First-principles data

We ran r2SCAN+rVV10 on substitutional vanadium on the Ti site in TiSiC2 [Pmc21] (1/8 substitution) and found that its substitutional energy is 1.26 eV. When PtBi2Se [R-3m] is calculated with GGA-PBEsol, the near-Fermi-level density of states (DOS, window half-width ≈ 0.4 eV) is 0.468 states/eV per atom. When substitutional Si on the Sn site (3-fold site) in Sn3O4 [P21/c] (1/12 substitution) is calculated with GW (G0W0@r2SCAN), the calculated widest band gap in the vicinity of the Fermi level is 2.075 eV and the calculated electronic gap between occupied and empty levels is 2.075 eV. Measurements on Sn3O4 (P21/c) find a band gap of 2.46 eV (powder, nanostructure, UV-vis diffuse reflectance). We ran optB88-vdW on substitutional Ta on the Bi site in rhombohedral BiFeO3 (1/8 substitution) (remark: doubtful: the moment doesn't fit the electron count, so bands are partly filled on this k-mesh) and found that its net spin magnetic moment per cell is 1.198 μB and its maximum spin magnetic moment on a single atom is 3.639 μB. We ran DD-RSH-CAM on MgAlGaO4 [Cm] and found that its calculated band gap E_g is 7.18 eV. We ran GGA-PBEsol on Sc2Zn2Al [P4/mbm] (remark: without LO-TO splitting) and found that its highest phonon wavenumber at q = 0 (without LO–TO splitting) is 272 cm-1. We ran GGA-PBEsol on substitutional Fe on the Pt site in MnCo3PtNi3 [Pmm2] (1/4 substitution) and found that its lattice parameter a is 3.507 Å, its b is 3.550 Å, its unit-cell edge length c is 7.131 Å, its average distance from the dopant site to its 12 nearest neighbors is 2.479 Å and its per-atom volume change ΔV/V_0 is -1.294 %. When substitutional Hf on the In site in wolframite-type InVO4 (1/4 substitution) is calculated with GGA-PBEsol, the net spin magnetic moment per cell is 1 μB and the maximum spin magnetic moment on a single atom is 0.262 μB. We ran r2SCAN+D3(BJ) on Pt3S3Te2Se [Cm] and found that its bulk elastic modulus is 50 GPa. When the (11-20) surface of LaCu2InO4 [P-3m1] (5.4 Å film) is calculated with HSE, the average nearest-neighbor distance is 1.905 Å, the film thickness t from the outermost nuclear positions is 3.734 Å and the min. internuclear distance is 1.792 Å. We ran mBEEF on the (100) surface of Ga2Al3PAs4 [Imm2] (8.0 Å film) (remark: doubtful: it includes the strain energy of another functional's geometry) and found that its surface energy per unit area is 0.78 J m⁻². When a neutral Pt vacancy (site 3 of 4) in Mg2Pt9Ga [P4/mmm] (24-atom cell) is calculated with GGA-PBEsol, the near-Fermi-level density of states (DOS, window half-width ≈ 0.4 eV) is 0.735 states/eV per atom. We ran DD-r2SCANH on Zr4N4AtI3 [Fmm2] and found that its calculated band gap E_g is 2.35 eV. When a neutral interstitial Cu atom in CsCaMnCl6 [C2] (27-atom supercell) is calculated with GGA-PBEsol, the net spin magnetic moment per cell is 13 μB and the maximum spin magnetic moment on a single atom is 4.250 μB. When SrLaAg10 [Pmmm] is calculated with HSE, the near-Fermi-level density of states (DOS, window half-width ≈ 0.4 eV) is 0.417 states/eV per atom. We ran GGA-PBEsol on the (110) surface of Ru2PtNiAl4 [P4/mmm] (6.4 Å film) and found that its near-Fermi-level density of states (DOS, window half-width ≈ 0.2 eV) is 0.469 states/eV per atom. When the neutral Zr self-interstitial in SrZr2Pt2 [I4/mmm] (25-atom supercell) is calculated with r2SCAN+D3(BJ)+SOC (remark: doubtful: the average over energy may be far from the value at the Fermi level itself, and can even change the other way), the near-Fermi-level density of states (DOS, window half-width ≈ 0.4 eV) is 0.599 states/eV per atom. When neutral W on the Ir site in Nb6WIr [Amm2] (32-atom supercell) is calculated with r²SCAN, the near-Fermi-level density of states (DOS, window half-width ≈ 0.4 eV) is 0.775 states/eV per atom. We ran HSE on In4Al4As5PSb2 [P1] and found that its average distance between As and its 4 nearest neighbours is 2.557 Å. We ran r2SCAN+D3(BJ)-ATM on substitutional vanadium on the Ta site in a sheet of Ta2CS2 (1/14 substitution) and found that its substitutional energy is 0.59 eV. We ran HSE on the (110) surface of CaYAuGe [F-43m] (film thickness 7.5 Å) and found that its calculated band gap E_g is 0.00 eV. When Sr4Ni3PdSe8 [C2/m] is calculated with HSE, the calculated band gap E_g is 1.04 eV. When CuAgMoTe4 [P222] is calculated with LDA (remark: doubtful: it includes the strain energy of another functional's geometry), the alloy formation enthalpy from the P-42m parent compounds Cu2MoTe4 and Ag2MoTe4 is 0.356 meV per atom. We ran r²SCAN on Hg3Zn2Te5 [Imm2] (remark: doubtful: the gap is so narrow that the bands may be inverted) and found that its m_e* is 0.03 m0.